{"formula": "ordered Zr0.5Ti0.5PtPd2", "sg": "P4/mmm, #123", "xc": "MS-B86bl", "theoretical band gap Eg [eV]": 0.0}
{"formula": "Ag2GaGeTe4", "sg": "I-4, #82", "case": "neutral gallium vacancy defect (VGa), 32 atoms per supercell, pure elements as reference", "xc": "DFT (LDA)", "remark": "doubtful: it includes the strain energy of another functional's geometry", "defect formation enthalpy ΔHf [eV]": 0.8}
{"formula": "Ta5WC6", "sg": "C2/m, #12", "case": "(100) face, d_slab = 14.1 Å", "xc": "DFT-PBEsol", "surface energy per unit area [J m-2]": 3.4}
{"formula": "Nb2NiSi2", "sg": "Immm", "case": "neutral Nb vacancy, 35-atom cell, from the pure elements", "xc": "r2SCAN+rVV10", "defect formation enthalpy ΔHf [eV]": 3.9}
{"formula": "CsTl3Cd2Ti2O8", "sg": "P-4, #81", "xc": "DFT-r2SCAN", "absorption edge at α = 10 μm⁻¹ [eV]": 3.163, "reflectance R at λ = 589 nm [%]": 15.91, "real part of the complex refractive index at 589 nm": 2.327, "589 nm extinction coefficient": 0.000, "real part of the complex refractive index at 193 nm": 2.136, "193 nm extinction coefficient": 1.226}
{"formula": "Ti3MoAl2", "sg": "P-3m1", "xc": "DFT-r2SCAN", "E_f [eV atom⁻¹]": -0.4}
{"formula": "Sc4AgZn2Al", "sg": "R-3m, #166", "xc": "DFT-PBEsol", "V/N [Å3/atom]": 19}
{"formula": "1T-SnSe2", "sg": "P-3m1", "case": "Pb substituting for Sn, 1 in 9", "xc": "DFT-HSE06", "theoretical widest band gap in the vicinity of the Fermi level [eV]": 0.586, "theoretical occupied-unoccupied gap [eV]": 0.586, "experiment": "undoped SnSe2 (P-3m1): band gap 1.02 eV"}
{"formula": "GeS2 (germanium disulfide)", "sg": "Fdd2, #43", "case": "substitutional boron on the germanium site (BGe) (site 1 of 2), sublattice concentration 1/12", "xc": "ωB97X", "total magnetic moment per cell [μB]": 1, "max. atomic spin moment ms [μB]": 0.330}
{"formula": "Mn3Fe4Co2Ni", "sg": "Pmmm, #47", "case": "(110) face, d_slab = 8.0 Å", "xc": "DFT-PBEsol", "remark": "doubtful", "electronic density of states near the Fermi level (within about 0.2 eV) [states/eV per atom]": 1.370, "spin polarisation near the Fermi level [%]": -10.19, "max. atomic spin moment ms [μB]": 2.628}
{"formula": "La5Ru3Al2", "sg": "I2_13, #199", "case": "substitutional iron on the ruthenium site (FeRu), sublattice concentration 1/12", "xc": "PBE0", "remark": "doubtful", "theoretical widest band gap in the vicinity of the Fermi level [eV]": 0.570, "theoretical occupied-unoccupied gap [eV]": 0.570}
{"formula": "CdTe (cadmium telluride)", "sg": "P4_2/mnm, #136", "case": "substitutional iodine on the tellurium site (ITe), sublattice concentration 1/16", "xc": "DFT-r2SCAN", "theoretical widest band gap in the vicinity of the Fermi level [eV]": 1.255, "theoretical occupied-unoccupied gap [eV]": 0.000, "experiment": "undoped CdTe (phase not stated): band gap 1.5 eV (rounded value)"}
{"formula": "LaRuIrGa2", "sg": "I-4m2, #119", "case": "(100) face, d_slab = 4.4 Å", "xc": "DFT-PBEsol", "workfunction [eV]": 4.0}
{"formula": "NbW", "sg": "P4/nmm", "case": "(110) surface, 11.2 Å film", "xc": "MS1", "electronic density of states near the Fermi level (within about 0.2 eV) [states/eV per atom]": 1.263}
{"formula": "zinc silicate phase II", "case": "substitutional selenium on the zinc site (SeZn), sublattice concentration 1/12", "xc": "DFT-HSE06", "theoretical widest band gap in the vicinity of the Fermi level [eV]": 2.957, "theoretical occupied-unoccupied gap [eV]": 2.957, "experiment": "undoped Zn2SiO4 (willemite, R-3): band gap 5.4 eV"}
{"formula": "NbW4S8Se2", "sg": "Cm, #8", "case": "neutral tungsten on the selenium site (WSe) (site 1 of 2), 30-site supercell", "xc": "rVV10", "remark": "doubtful: the average over energy may be far from the value at the Fermi level itself, and can even change the other way", "electronic density of states near the Fermi level (within about 0.4 eV) [states/eV per atom]": 0.270}
{"formula": "YInI6", "case": "neutral yttrium on the indium site (YIn) in a sheet, 32-site supercell", "xc": "DFT-HSE06", "VBM depth below vacuum [eV]": 7.2}
{"formula": "Cd4Hg2SeSTe4", "sg": "C222", "xc": "PET-OMat-S (machine-learned potential)", "bulk modulus [GPa]": 38}
{"formula": "Ag2AuGaF6", "sg": "C2/m, #12", "case": "(010) face, d_slab = 8.5 Å", "xc": "HISS", "VBM depth below vacuum [eV]": 8.0}
{"formula": "ordered In0.25Ga0.75As0.25Sb0.75", "sg": "Pmm2, #25", "case": "neutral antimony vacancy defect (VSb) (site 2 of 3), 32 atoms per supercell, pure elements as reference", "xc": "DFT (LDA)", "remark": "doubtful: it includes the strain energy of another functional's geometry", "defect formation enthalpy ΔHf [eV]": 2.3}
{"formula": "Zr3O", "sg": "R-3c", "xc": "DFT-r2SCAN", "V/N [Å3/atom]": 18, "experiment": "volume 17.83 Å³/atom (diffraction)"}
{"formula": "TiMo2SiC4", "sg": "P3m1, #156", "case": "(11-20) face, d_slab = 5.0 Å", "xc": "DFT-PBEsol", "theoretical band gap Eg [eV]": 0.0}
{"formula": "Cu2SbPS6", "sg": "Cm, #8", "xc": "DFT (LDA)", "V/N [Å3/atom]": 20}
{"formula": "rhombohedral perovskite LaCuO3", "case": "substitutional gallium on the copper site (GaCu), sublattice concentration 1/8", "xc": "DFT-r2SCAN", "electronic density of states near the Fermi level (within about 0.4 eV) [states/eV per atom]": 0.259}
{"formula": "NpAl4", "sg": "Imma", "case": "In substituting for Al (11-fold site), 6.25% In", "xc": "DFT-PBEsol", "remark": "not the ground state", "electronic density of states near the Fermi level (within about 0.4 eV) [states/eV per atom]": 1.462, "spin polarisation near the Fermi level [%]": 67.87, "total magnetic moment per cell [μB]": 16.58, "max. atomic spin moment ms [μB]": 3.501}
{"formula": "SmCoSb2", "sg": "P4/nmm", "case": "(100) surface, 4.3 Å film", "xc": "DFT-PBEsol", "average nearest-neighbor distance ⟨dNN⟩ [Å]": 2.621, "film thickness measured between the outermost atomic centers [Å]": 3.137, "minimum nearest-neighbour distance [Å]": 2.469}
{"formula": "ZrMnGe2", "sg": "P4/nmm, #129", "case": "substitutional zinc on the manganese site (ZnMn), sublattice concentration 1/8", "xc": "PET-OMat-S (machine-learned potential)", "substitution energy E_sub [eV]": 0.6}
{"formula": "CaY2Te3", "sg": "P-3m1, #164", "case": "(11-20) face, d_slab = 6.5 Å", "xc": "DFT-r2SCAN", "average nearest-neighbor distance ⟨dNN⟩ [Å]": 3.008, "film thickness measured between the outermost atomic centers [Å]": 4.593, "minimum nearest-neighbour distance [Å]": 2.867}
{"formula": "Ag3SbF12", "sg": "P-1, #2", "case": "neutral silver vacancy defect (VAg) (2-fold site), 32 atoms per supercell, pure elements as reference", "xc": "SevenNet-0 (machine-learned potential)", "defect formation enthalpy ΔHf [eV]": 3.3}
{"formula": "Ag2CdSiS2Se2", "sg": "P1, #1", "xc": "MACE-MPA-0 (machine-learned potential)", "V/N [Å3/atom]": 25}
{"formula": "Ta3B4", "sg": "Immm, #71", "case": "substitutional lead on the tantalum site (PbTa) (7-fold site), sublattice concentration 1/15", "xc": "r2SCAN+SOC", "electronic density of states near the Fermi level (within about 0.4 eV) [states/eV per atom]": 0.269}
{"formula": "CaRhIrSn2", "sg": "P4/nmm", "case": "(100) surface, 4.4 Å film", "xc": "DFT-r2SCAN", "average nearest-neighbor distance ⟨dNN⟩ [Å]": 2.703, "film thickness measured between the outermost atomic centers [Å]": 3.457, "minimum nearest-neighbour distance [Å]": 2.613}